DFT results

formula; symmetry; system; theory; remark; result; observed
Ag2InF5; Cmcm; -; r2SCAN meta-GGA; -; "a 4.232 angstrom; unit-cell edge length b 12.58 angstrom; cell parameter along the c axis 10.38 angstrom; crystal density 5.113 g/cc; mean distance to the closest neighbouring atom 2.132 angstrom; minimum first-shell coordination distance d_min of F 2.042 angstrom"; -
Zr5S4; I4/m; -0.75% biaxial strain in the (001) plane; r2SCAN meta-GGA; -; "a 10.12 angstrom; cell parameter along the c axis 3.576 angstrom; crystal density 5.294 g/cc; mean distance to the closest neighbouring atom 2.652 angstrom; minimum first-shell coordination distance d_min of Zr 2.645 angstrom; longest Zr bond length in the first coordination shell 3.008 angstrom"; -
CrRh2; Pnma; -; DFT (PBEsol); -; "a 4.596 angstrom; unit-cell edge length b 4.184 angstrom; cell parameter along the c axis 7.953 angstrom; crystal density 11.20 g/cc; mean distance to the closest neighbouring atom 2.578 angstrom"; -
MnRu3; Pmmn; (001)-plane biaxial strain: +1.2%; r2SCAN meta-GGA; -; "a 4.233 angstrom; unit-cell edge length b 5.383 angstrom; cell parameter along the c axis 4.578 angstrom; crystal density 11.40 g/cc; mean distance to the closest neighbouring atom 2.589 angstrom; minimum first-shell coordination distance d_min of Mn 2.581 angstrom"; -
Pb2Cd3SeTe4; I4mm; -; r2SCAN meta-GGA; -; "a 4.430 angstrom; cell parameter along the c axis 30.56 angstrom; crystal density 7.426 g/cc; mean distance to the closest neighbouring atom 2.959 angstrom"; -
PdPt2Si4; R-3m; (0001)-plane biaxial strain: -2.4%; r2SCAN meta-GGA; -; "a 3.763 angstrom; cell parameter along the c axis 26.40 angstrom; crystal density 9.368 g/cc; mean distance to the closest neighbouring atom 2.457 angstrom; minimum first-shell coordination distance d_min of Si 2.387 angstrom; longest Si bond length in the first coordination shell 2.623 angstrom"; -
YAgSSe; P2_1; -; HSE06 hybrid DFT; -; "a 4.180 angstrom; unit-cell edge length b 6.660 angstrom; cell parameter along the c axis 6.663 angstrom; crystal density 5.512 g/cc; mean distance to the closest neighbouring atom 2.666 angstrom; β angle of the conventional unit cell 91.12 °"; -
Zr2Cu2GeSiSb2; P-4m2; -; r2SCAN meta-GGA; -; "a 3.836 angstrom; cell parameter along the c axis 10.08 angstrom; crystal density 7.318 g/cc; mean distance to the closest neighbouring atom 2.715 angstrom"; -
Zr3Ti2Si3; Cmcm; (100)-plane biaxial strain: +0.5%; r2SCAN meta-GGA; -; "a 3.771 angstrom; unit-cell edge length b 11.35 angstrom; cell parameter along the c axis 13.45 angstrom; crystal density 5.234 g/cc; mean distance to the closest neighbouring atom 2.605 angstrom; minimum first-shell coordination distance d_min of Zr 2.791 angstrom"; -
Hf2Zr2Se7Te; Pm; -; r2SCAN+D3(BJ); -; "a 6.563 angstrom; unit-cell edge length b 3.793 angstrom; cell parameter along the c axis 12.60 angstrom; crystal density 6.461 g/cc; mean distance to the closest neighbouring atom 2.684 angstrom; β angle of the conventional unit cell 90.13 °"; -
Cs2KRbMg2Cd2Sb4; Fmm2; +2.4% axial strain in the [100] direction; HSE06 hybrid DFT; -; "a 9.992 angstrom; unit-cell edge length b 9.756 angstrom; cell parameter along the c axis 17.71 angstrom; crystal density 4.428 g/cc; mean distance to the closest neighbouring atom 3.213 angstrom; minimum first-shell coordination distance d_min of Rb 3.736 angstrom"; -
Au5Zn; P-62m; -; r2SCAN meta-GGA; -; "a 4.981 angstrom; cell parameter along the c axis 4.755 angstrom; crystal density 17.07 g/cc; mean distance to the closest neighbouring atom 2.848 angstrom"; -
manganese tetraboride; Immm; (100)-plane biaxial strain: -1.2%; DFT (PBEsol); -; "a 2.948 angstrom; unit-cell edge length b 4.534 angstrom; cell parameter along the c axis 5.283 angstrom; crystal density 4.618 g/cc; mean distance to the closest neighbouring atom 1.755 angstrom; minimum first-shell coordination distance d_min of B 1.688 angstrom"; unstrained MnB4 (monoclinic): density = 4.45 g/cm³ (theoretical density)
MgTiAg4; Cmmm; +1.5% axial strain in the [100] direction; r2SCAN meta-GGA; -; "a 4.878 angstrom; unit-cell edge length b 8.780 angstrom; cell parameter along the c axis 4.836 angstrom; crystal density 8.076 g/cc; mean distance to the closest neighbouring atom 2.817 angstrom; minimum first-shell coordination distance d_min of Ag 2.811 angstrom"; -
KAgCdS2; P2/c; -; r2SCAN meta-GGA; -; "a 7.136 angstrom; unit-cell edge length b 5.508 angstrom; cell parameter along the c axis 6.944 angstrom; crystal density 4.064 g/cc; mean distance to the closest neighbouring atom 2.574 angstrom; β angle of the conventional unit cell 104.4 °"; -
D019 MoCo3; -; -1% axial strain in the [1-100] direction; DFT (PBEsol); -; "a 5.006 angstrom; cell parameter along the c axis 4.038 angstrom; crystal density 10.27 g/cc; mean distance to the closest neighbouring atom 2.450 angstrom; minimum first-shell coordination distance d_min of Mo 2.503 angstrom; longest Mo bond length in the first coordination shell 2.528 angstrom"; unstrained MoCo3 (Ni3Sn type, P63/mmc): a = 5.13 Å
Fe7Ni3; C2/m; +2% axial strain in the [001] direction; DFT (PBEsol); -; "a 12.94 angstrom; unit-cell edge length b 3.369 angstrom; cell parameter along the c axis 5.097 angstrom; crystal density 8.635 g/cc; mean distance to the closest neighbouring atom 2.441 angstrom; minimum first-shell coordination distance d_min of Ni 2.441 angstrom"; -
Sr3ZnTaNbO9; P3m1; -; HSE06 hybrid DFT; -; "a 5.669 angstrom; cell parameter along the c axis 6.981 angstrom; crystal density 6.375 g/cc; mean distance to the closest neighbouring atom 2.124 angstrom"; -
L10 FeNi; P4/mmm; +2.4% axial strain in the [001] direction; DFT (PBEsol); -; "a 2.451 angstrom; cell parameter along the c axis 3.609 angstrom; crystal density 8.773 g/cc; mean distance to the closest neighbouring atom 2.451 angstrom; minimum first-shell coordination distance d_min of Ni 2.451 angstrom; longest Ni bond length in the first coordination shell 2.502 angstrom"; "unstrained FeNi (P4/mmm): a = 2.533, c = 3.582 Å (diffraction); unstrained FeNi (tetrataenite, P4/mmm): density = 8.275 g/cm³ (calculated from cell)"
Pb2ZnSnTe4; P4/mmm; under an applied pressure of 0.5 GPa; r2SCAN meta-GGA; -; "a 4.488 angstrom; cell parameter along the c axis 12.50 angstrom; crystal density 7.315 g/cc; mean distance to the closest neighbouring atom 3.015 angstrom; minimum first-shell coordination distance d_min of Pb 3.049 angstrom; longest Pb bond length in the first coordination shell 3.201 angstrom"; -
CdHgZn2Te4; Pm; (001)-plane biaxial strain: -1.2%; HSE06 hybrid DFT; -; "a 7.305 angstrom; unit-cell edge length b 4.425 angstrom; cell parameter along the c axis 7.835 angstrom; crystal density 6.256 g/cc; mean distance to the closest neighbouring atom 2.695 angstrom; minimum first-shell coordination distance d_min of Te 2.647 angstrom"; -
zinc silicate-II; -; -1% axial strain in the [001] direction; DFT (PBEsol); -; "a 7.062 angstrom; cell parameter along the c axis 6.373 angstrom; crystal density 4.657 g/cc; mean distance to the closest neighbouring atom 1.736 angstrom; minimum first-shell coordination distance d_min of Zn 1.959 angstrom; longest Zn bond length in the first coordination shell 1.963 angstrom"; "unstrained Zn2SiO4 (I-42d): a = 7.007, c = 6.464 Å (diffraction structure refinement); unstrained Zn2SiO4 (willemite, R-3): density = 4.04 g/cm³ (specific gravity of natural mineral)"
La2Au2CuPt3; Cm; (001)-plane biaxial strain: +2.4%; r2SCAN meta-GGA; -; "a 11.10 angstrom; unit-cell edge length b 4.452 angstrom; cell parameter along the c axis 6.766 angstrom; crystal density 13.12 g/cc; mean distance to the closest neighbouring atom 2.702 angstrom; minimum first-shell coordination distance d_min of Pt 2.512 angstrom"; -
Mg7CuO8; R-3m; under an applied pressure of 5 GPa; r2SCAN meta-GGA; -; "a 2.943 angstrom; cell parameter along the c axis 57.62 angstrom; crystal density 4.168 g/cc; mean distance to the closest neighbouring atom 2.076 angstrom; minimum first-shell coordination distance d_min of O 2.058 angstrom; longest O bond length in the first coordination shell 2.107 angstrom"; -
kesterite copper zinc germanium sulfide; I-4; -; HSE06 hybrid DFT; -; "a 5.355 angstrom; cell parameter along the c axis 10.56 angstrom; crystal density 4.315 g/cc; mean distance to the closest neighbouring atom 2.275 angstrom"; "a = 5.342, c = 10.51 Å (X-ray diffraction); Cu2ZnGeS4 (orthorhombic wurtz-stannite, Pmn21): density = 4.35 g/cm³ (calculated from X-ray cell)"
wolframite nickel tungstate; -; -; HSE06 hybrid DFT; -; "a 4.618 angstrom; unit-cell edge length b 5.676 angstrom; cell parameter along the c axis 4.916 angstrom; crystal density 7.902 g/cc; mean distance to the closest neighbouring atom 1.874 angstrom; β angle of the conventional unit cell 89.93 °"; a = 4.599, b = 5.661, c = 4.907 Å (powder, on the paper's own axes)
Pb5GeO8; P-1; (001)-plane biaxial strain: +2%; r2SCAN+rVV10; -; "a 5.333 angstrom; unit-cell edge length b 5.567 angstrom; cell parameter along the c axis 7.850 angstrom; crystal density 9.057 g/cc; mean distance to the closest neighbouring atom 2.050 angstrom; minimum first-shell coordination distance d_min of Pb 2.109 angstrom"; -
Fe6InSi; R-3m; spins ferromagnetic; DFT (PBEsol); -; "a 4.056 angstrom; cell parameter along the c axis 20.05 angstrom; crystal density 8.336 g/cc; mean distance to the closest neighbouring atom 2.382 angstrom"; -
Hf2Zr2CrN5; Immm; FM; DFT (PBEsol); -; "a 3.156 angstrom; unit-cell edge length b 4.484 angstrom; cell parameter along the c axis 15.65 angstrom; crystal density 9.919 g/cc; mean distance to the closest neighbouring atom 2.193 angstrom"; -
Ba2PtCu; R3m; (0001)-plane biaxial strain: -2.25%; r2SCAN meta-GGA; -; "a 4.396 angstrom; cell parameter along the c axis 25.61 angstrom; crystal density 6.200 g/cc; mean distance to the closest neighbouring atom 2.905 angstrom; minimum first-shell coordination distance d_min of Pt 2.538 angstrom; longest Pt bond length in the first coordination shell 2.538 angstrom"; -
NaCuCdS2; P3m1; under an applied pressure of 4.5 GPa; HSE06 hybrid DFT; -; "a 3.922 angstrom; cell parameter along the c axis 7.038 angstrom; crystal density 4.660 g/cc; mean distance to the closest neighbouring atom 2.474 angstrom; minimum first-shell coordination distance d_min of Cd 2.496 angstrom; longest Cd bond length in the first coordination shell 2.526 angstrom"; -
CH4N2Se; P-42_1m; -; HSE06+D3; doubtful: two programs disagree under rVV10; a 6.216 angstrom; -